DFT results

HSE06 predicts that Cd4Al6O12Te (I-43m) has an electronic permittivity of 3.15, a refractive index of 1.77, a birefringence of 0.000, a reflectance below the gap of 0.078 and an electronic polarisability of 36.0 Å³ per formula unit.

HSE06 predicts that C2H8NNaO6P2 (No. 2) has an electronic permittivity of 2.41, a refractive index of 1.55, a birefringence of 0.046, a reflectance below the gap of 0.047 and an electronic polarisability of 14.1 Å³ per formula unit.

r2SCAN+U and HSE06 gives CaBi2FeO6 (calcium bismuth iron oxide) (No. 146) an electronic permittivity of 6.52, an ionic permittivity of 25.8, a refractive index of 2.55, a birefringence of 0.185, a reflectance below the gap of 0.191 and an electronic polarisability of 21.6 Å³ per formula unit.

r²SCAN gives La2MoO6 (lanthanum molybdenum oxide) (No. 142) an electronic permittivity of 4.21, an ionic permittivity of 10.7, a refractive index of 2.05, a birefringence of 0.019, a reflectance below the gap of 0.119 and an electronic polarisability of 16.7 Å³ per formula unit.

r2SCAN+rVV10 and PBEsol+U gives BiMnIn2S6 (bismuth manganese indium sulfide) (No. 11) an electronic permittivity of 10.5, an ionic permittivity of 13.9, a refractive index of 3.24, a birefringence of 0.422, a reflectance below the gap of 0.280 and an electronic polarisability of 44.1 Å³ per formula unit.

r²SCAN predicts that Ti2Y2SiO9 (No. 12) (remark: has imaginary modes) has an electronic permittivity of 4.47, an ionic permittivity of 32.0, a refractive index of 2.11, a birefringence of 0.128, a reflectance below the gap of 0.128 and an electronic polarisability of 20.7 Å³ per formula unit.

r2SCAN and HSE06 gives Ba6Y2PtRu3O18 (P3m1) an electronic permittivity of 5.14, an ionic permittivity of 19.2, a refractive index of 2.27, a birefringence of 0.329, a reflectance below the gap of 0.150 and an electronic polarisability of 61.0 Å³ per formula unit.

HSE06 predicts that AlSeO4F (No. 15) has an electronic permittivity of 2.58, a refractive index of 1.60, a birefringence of 0.053, a reflectance below the gap of 0.054 and an electronic polarisability of 6.91 Å³ per formula unit.

r2SCAN and HSE06 predicts that GdScO3 (R-3) has an electronic permittivity of 3.99, an ionic permittivity of 14.3, a refractive index of 2.00, a birefringence of 0.055, a reflectance below the gap of 0.111 and an electronic polarisability of 7.96 Å³ per formula unit. Experimentally, GdScO3 (Pnma) has a refractive index of 2.17 (film, ellipsometry at 400 nm).

HSE06 gives NH4Ni(HCO2)Cl2 (No. 15) an electronic permittivity of 2.77, a refractive index of 1.66, a birefringence of 0.170, a reflectance below the gap of 0.062 and an electronic polarisability of 12.0 Å³ per formula unit.

HSE06 gives YSc3O6 (yttrium scandium oxide) (No. 11) an electronic permittivity of 4.19, a refractive index of 2.05, a birefringence of 0.072, a reflectance below the gap of 0.118 and an electronic polarisability of 14.2 Å³ per formula unit.

HSE06 gives BaTiP2O8 (No. 12) an electronic permittivity of 3.11, a refractive index of 1.76, a birefringence of 0.058, a reflectance below the gap of 0.077 and an electronic polarisability of 16.4 Å³ per formula unit.

HSE06 gives Ca2HfO4 (calcium hafnium oxide) (No. 55) an electronic permittivity of 3.52, a refractive index of 1.88, a birefringence of 0.073, a reflectance below the gap of 0.093 and an electronic polarisability of 10.0 Å³ per formula unit.

HSE06 gives GeOF2 (No. 52) an electronic permittivity of 2.16, a refractive index of 1.47, a birefringence of 0.063, a reflectance below the gap of 0.036 and an electronic polarisability of 3.77 Å³ per formula unit.

r²SCAN gives YAuO3 (yttrium gold oxide) (No. 11) an electronic permittivity of 5.74, an ionic permittivity of 6.71, a refractive index of 2.39, a birefringence of 0.469, a reflectance below the gap of 0.169 and an electronic polarisability of 9.36 Å³ per formula unit.

HSE06 gives ZnSiN2 (zinc silicon nitride) (No. 122) an electronic permittivity of 4.65, a refractive index of 2.16, a birefringence of 0.027, a reflectance below the gap of 0.134 and an electronic polarisability of 5.36 Å³ per formula unit. In the lab, ZnSiN2 (Pna21) shows a refractive index of 2.179 (film, at 676.4 nm, in the basal plane, TE min guided mode, assumed to be n_x).

HSE06 gives Sr2AgB2O6 (No. 12) an electronic permittivity of 4.08, a refractive index of 2.02, a birefringence of 0.630, a reflectance below the gap of 0.114 and an electronic polarisability of 16.8 Å³ per formula unit.

r2SCAN+U+rVV10 and HSE06 gives Mn(H2PO4)2·4H2O (No. 2) an electronic permittivity of 2.32, an ionic permittivity of 3.12, a refractive index of 1.52, a birefringence of 0.038, a reflectance below the gap of 0.043 and an electronic polarisability of 17.3 Å³ per formula unit.

r2SCAN and r2SCAN+rVV10 gives AgBSe2 (No. 12) an electronic permittivity of 5.63, an ionic permittivity of 5.05, a refractive index of 2.37, a birefringence of 0.327, a reflectance below the gap of 0.166 and an electronic polarisability of 13.9 Å³ per formula unit.

HSE06 gives Tb4Na5Si4O16F (No. 82) an electronic permittivity of 2.88, a refractive index of 1.70, a birefringence of 0.011, a reflectance below the gap of 0.067 and an electronic polarisability of 33.5 Å³ per formula unit.

HSE06 gives Li2FeBr4 (Cmmm) an electronic permittivity of 3.42, a refractive index of 1.85, a birefringence of 0.079, a reflectance below the gap of 0.089 and an electronic polarisability of 17.5 Å³ per formula unit.

HSE06 predicts that Sn2GeF8 (No. 12) has an electronic permittivity of 2.65, a refractive index of 1.63, a birefringence of 0.037, a reflectance below the gap of 0.057 and an electronic polarisability of 14.6 Å³ per formula unit.

r2SCAN+U and HSE06 predicts that Ti2V2O7 (titanium vanadium oxide) (No. 12) (remark: has imaginary modes) has an electronic permittivity of 4.61, a refractive index of 2.15, a birefringence of 0.091, a reflectance below the gap of 0.133, an electronic polarisability of 17.4 Å³ per formula unit and a highest polar longitudinal frequency of 1047 cm-1.

r2SCAN+rVV10 and HSE06 predicts that CuS2O6F2 (copper(II) fluorosulfate) (No. 2) has an electronic permittivity of 2.37, an ionic permittivity of 1.86, a refractive index of 1.54, a birefringence of 0.112, a reflectance below the gap of 0.045 and an electronic polarisability of 10.5 Å³ per formula unit.